MnHg (P4/mmm): theory against experiment

Volume: calculated: DFT (r2SCAN) 18.26 Å³/atom | expt.: 17.91 Å³/atom (diffraction)